First-principles data

compound	symmetry	observed	method	result
Fe₂₁Al₂B₆	Fm3̄m	-	DFT (r2SCAN)	μ_Al -0.12 Bohr magnetons; μ_B -0.20 Bohr magnetons
Sc₅Mg₂Ir₂Au	P4/mbm	-	DFT (r2SCAN)	unscreened free-carrier plasma energy ħω_p 2.62 eV; lowest unscreened intraband plasma energy over electric-field directions 2.09 eV; ħω of the lowest plasmon 12.33 eV; plasmonic figure of merit −ε′/ε″ at 633 nm 0.30; fraction of incident sunlight absorbed by an opaque specimen 41 %; T_lum (film thickness 10 nm) 31 %
ordered Ba₂NI₀.₂Cl₀.₈	R3̄m	-	r2SCAN+rVV10	me* 0.75 mₑ
Ni₃Pt₄Si	I4/mmm	-	DFT (r2SCAN)	interband part of Im ε(ω) at a photon energy of 3 eV 15; interband part of Im ε(ω) at a photon energy of 5 eV 6.0
Ti₅Ru₆In	Immm	-	DFT (r2SCAN)	5p orbital population per In atom (occupied states) 2.3; occupied In 5p band centre relative to EF -3.34 eV
Gd2YMg3RhIr2	Amm2	-	DFT (r2SCAN)	N_5d(EF) of Gd in states/(eV·Gd atom) 0.58; N_4f(EF) of Gd in states/(eV·Gd atom) 0.033; N_4d(EF) of Y in states/(eV·Y atom) 0.57; N_4d(EF) of Rh in states/(eV·Rh atom) 0.22; N_5d(EF) of Ir in states/(eV·Ir atom) 0.29
Ba₄Cu₃Ga	Pmm2	-	DFT (r2SCAN)	CIELAB lightness L* 79; a* (CIELAB colour) -1; b* 14; C* value in CIELAB color space 14
C₂₈H₂₈Br₂N₂O₁₂	P1̄	-	r2SCAN+rVV10	average Bader volume of C 9.5 Å³; average Bader volume of H 4.1 Å³; average Bader volume of O 18.0 Å³; average Bader volume of N 12.8 Å³; average Bader volume of Br 33.0 Å³
Sr₈Au₃In₄N₅	Immm	-	DFT (r2SCAN)	unscreened free-carrier plasma energy ħω_p 2.41 eV; lowest unscreened intraband plasma energy over electric-field directions 0.46 eV; fraction of incident sunlight absorbed by an opaque specimen 56 %; T_lum (film thickness 10 nm) 33 %; hyperbolic bandwidth 0.53 eV; average interband ε₂ between 800 and 2500 nm 6.0
Ti5TaIn2	I4/mmm	-	DFT (r2SCAN)	Ta-projected spin moment magnitude from a calculation with spin-orbit coupling 0.21 Bohr magnetons
Sr₂Ta₂O₇	Cmcm	-	DFT (r2SCAN)	mean net atomic charge of Sr from Bader analysis 1.66 e; mean net atomic charge of Ta from Bader analysis 3.00 e; mean net atomic charge of O from Bader analysis -1.33 e
ordered YTiGe₀.₅Si₀.₅	P4mm	-	DFT (r2SCAN)	D(EF) 0.30 per eV per atom
K₂ReF₆	P3̄m1	volume 15.34 Å³/atom (diffraction)	DFT (r2SCAN)	volume 15 Å³/atom
RbYSe₂	R3̄m	-	r2SCAN+rVV10	volume 30 Å³/atom
Zr₂PdPt₅	Pbam	-	DFT (r2SCAN)	absorption cross section per unit volume of a small sphere in water from 400 to 700 nm 6.4 μm²/μm³; absorption cross section per unit volume of a small sphere in water from 700 to 1350 nm 1.4 μm²/μm³
Y₆ZnSe₂S₃	C2/m	-	DFT (r2SCAN)	worst-axis resistivity scaling figure of merit ρ0 × λ 26.1 ×10⁻¹⁶ Ω m²